Computed values

According to TPSS, SnNiAg$_2$ [Pmmn] has a N(E) within ~0.2 eV of E$_F$ of 0.398 states/eV per atom.
According to r²SCAN, Mo$_4$NbTi [P2/m] has an atomic volume of 16.0 A^3/atom.
According to SevenNet-0 (machine-learned potential), WMoO4 [Pnc2] (remark: doubtful: it relaxed to a cell whose proportions differ from the given one's by over 8%) has a bulk modulus of 164 GPa.
At the r2SCAN+D3(BJ) level, trigonal Se [P3221] (-2% biaxial strain in the (0001) plane) shows an atomic volume of 25.8 A^3/atom. As measured, unstrained Se (P3121) has a volume of 27.26 Å³/atom (diffraction).
According to r2SCAN+rVV10, CuAu-ordered Ga$_2$PAs [P-4m2] (-0.5% biaxial strain in the (001) plane) has an atomic volume of 21.2 A^3/atom.
According to PBEsol+U, CrNiO$_4$ [Pnma] has a highest spin magnetic moment among all atomic sites of 1.705 μ_B.
According to PBE, fcc Co has an atomic volume of 10.8 A^3/atom. As measured, it has a volume of 11.13 Å³/atom (diffraction).
According to rSCAN, Ni$_2$PdCoFe$_6$ [P4mm] has a N(E) within ~0.2 eV of E$_F$ of 0.654 states/eV per atom, a spin polarization around the Fermi energy of -63.64 % and a highest spin magnetic moment among all atomic sites of 3.057 μ_B.